| Formula | Space group | System | Theory | Remark | Result | measured |
|---|---|---|---|---|---|---|
| ordered Ge₀.₇₅Sn₀.₂₅ | P-4m2 | +2% biaxial strain in the (100) plane | DFT-LDA | - | density of electronic states g(E) within roughly 0.2 eV on either side of the Fermi level 0.070 states/eV per atom; strain energy 7.705 meV/atom; half-trace of the in-plane stress tensor (compression negative) 2.413 GPa | - |
| VFe2Al | Fm-3m | -3% uniaxial strain along [001] | DFT-LDA | doubtful | density of electronic states g(E) within roughly 0.2 eV on either side of the Fermi level 0.118 states/eV per atom | - |
| epsilon-Cu₃Sn | Pmmn | -3% uniaxial strain along [001] | GGA-PBEsol | - | density of electronic states g(E) within roughly 0.2 eV on either side of the Fermi level 0.254 states/eV per atom; strain energy 3.663 meV/atom; uniaxial stress (tension positive) -2.356 GPa | - |
| niobium mononitride | P-62m | - | PW91 | - | density of electronic states g(E) within roughly 0.2 eV on either side of the Fermi level 0.152 states/eV per atom | - |
| h-YFO | P6₃/mmc | no spin | TPSS | - | density of electronic states g(E) within roughly 0.2 eV on either side of the Fermi level 1.244 states/eV per atom | - |
| hafnium niobium oxide Hf₂NbO₆ | P-3m1 | - | DFT-LDA | - | density of electronic states g(E) within roughly 0.2 eV on either side of the Fermi level 0.684 states/eV per atom | - |
| γ-titanium monoaluminide | P4/mmm | - | r2SCAN meta-GGA | - | density of electronic states g(E) within roughly 0.2 eV on either side of the Fermi level 0.806 states/eV per atom; average Fermi velocity 4.046 10⁵ m/s; Voigt–Reuss–Hill shear modulus 77.54 GPa; VRH-averaged elastic modulus E 191.8 GPa; single-crystal elastic constant C11 212.4 GPa; single-crystal elastic constant C12 64.66 GPa | TiAl (L1_0, P4/mmm): Young's modulus 173 GPa (298 K); TiAl (γ, P4/mmm): shear modulus 70.1 GPa |
| Ba2ScRuO6 | Fm-3m | - | GGA-PBEsol | - | density of electronic states g(E) within roughly 0.2 eV on either side of the Fermi level 0.259 states/eV per atom; spin polarisation near the Fermi level 26.05 %; maximum spin magnetic moment on a single atom 1.707 Bohr magnetons | ordered moment 2.04 μB (for Ru, 3 K, neutron powder diffraction) |
| TiAlAs | Fdd2 | +1.2% biaxial strain in the (001) plane | r2SCAN meta-GGA | - | density of electronic states g(E) within roughly 0.2 eV on either side of the Fermi level 0.329 states/eV per atom; strain energy 4.376 meV/atom; half-trace of the in-plane stress tensor (compression negative) 3.872 GPa | - |
| FeCoPtNi intermetallic | Pmm2 | +1.6% uniaxial strain along [010], other dimensions held | GGA-PBE | - | density of electronic states g(E) within roughly 0.2 eV on either side of the Fermi level 0.994 states/eV per atom; average Fermi velocity 2.809 10⁵ m/s; spin polarisation near the Fermi level -62.60 %; maximum spin magnetic moment on a single atom 2.776 Bohr magnetons | - |
| tantalum iridium silicide TaIrSi₂ | Pmc2₁ | - | DFT-LDA | - | density of electronic states g(E) within roughly 0.2 eV on either side of the Fermi level 0.319 states/eV per atom | - |
| Nb2Ti3N5 | Immm | on the lattice of Hf2Ti3N5 | GGA-PBEsol | - | density of electronic states g(E) within roughly 0.2 eV on either side of the Fermi level 0.476 states/eV per atom | - |
| Hf₂TiC₂O | I4/mmm | on the lattice of Hf2TiN2O | r2SCAN meta-GGA | - | density of electronic states g(E) within roughly 0.2 eV on either side of the Fermi level 0.292 states/eV per atom | - |
| NiCu5Al2 | R-3m | -1% biaxial strain in the (11-20) plane | WC | - | density of electronic states g(E) within roughly 0.2 eV on either side of the Fermi level 0.309 states/eV per atom; strain energy 2.513 meV/atom; half-trace of the in-plane stress tensor (compression negative) -3.534 GPa | - |
| Cu2Sb-type dimanganese antimonide | - | - | vdW-DF-cx | not the ground state | density of electronic states g(E) within roughly 0.2 eV on either side of the Fermi level 0.875 states/eV per atom; spin polarisation near the Fermi level -16.76 %; maximum spin magnetic moment on a single atom 3.763 Bohr magnetons | ordered moment 2.13 μB (Cu2Sb type, for Mn, site M(I)) |
| calcium copper germanide CaCu₂Ge₂ | I4/mmm | - | DFT-LDA | - | density of electronic states g(E) within roughly 0.2 eV on either side of the Fermi level 0.296 states/eV per atom | - |